* B2NP in Amm2, at 3 GPa: r²SCAN+D3(BJ) volume 11.6 A^3/atom
* cubic KNbO3: DFT-PBE volume 13.0 A^3/atom [observed: KNbO3 (P4mm): volume 12.98 Å³/atom (diffraction)]
* cubic LuAu2In in Fm-3m, no. 225: DFT-PBE volume 20.8 A^3/atom [observed: volume 19.84 Å³/atom (diffraction)]
* CuPt-ordered InGaSb2 in R3m, -1.6% biaxial strain in the (0001) plane: PET-MAD-S 1.6 (machine-learned potential) volume 31.3 A^3/atom
* orthorhombic Mo2STe3 in Imm2, no. 44, +0.5% biaxial strain in the (010) plane: optB88-vdW volume 25.6 A^3/atom
* TiMo2NiGe8 in Pm, -1% biaxial strain in the (010) plane: SevenNet-l3i5 (machine-learned potential) volume 16.3 A^3/atom
* zinc-blende BeS: SCAN volume 14.3 A^3/atom
* tetragonal TiWAl6 in P4/mmm, no. 123: DFT-PBEsol volume 15.1 A^3/atom
* Ba2BiTaO6 in Pmm2, +1.5% biaxial strain in the (001) plane: DFT-PBE volume 18.4 A^3/atom
* orthorhombic Rb2MoPAs in Immm, no. 71: SevenNet-0 (machine-learned potential) volume 27.0 A^3/atom
* orthorhombic K4CuCrS4 in I222, no. 23, +1% biaxial strain in the (001) plane: DFT (LDA) volume 24.0 A^3/atom
* monoclinic Ni2AgCu3 in Pm, no. 6, +2.4% biaxial strain in the (001) plane: PET-OMat-S (machine-learned potential) volume 12.8 A^3/atom
* trigonal VReS4 in P-3m1, no. 164, +0.5% biaxial strain in the (0001) plane: PBE+D3(BJ) volume 16.5 A^3/atom
* tetragonal AgNaO in P4/mmm, no. 123, at 2.5 GPa: DFT-PBEsol volume 14.7 A^3/atom [observed: AgNaO (I-4m2) at ambient pressure: volume 17.37 Å³/atom (diffraction)]
* monoclinic SbNb2AsO10 in Pm, no. 6: DFT-PBE volume 13.5 A^3/atom
* cubic NbMoCo4 in F-43m, no. 216, -3.6% biaxial strain in the (001) plane: SevenNet-0 (machine-learned potential) volume 12.2 A^3/atom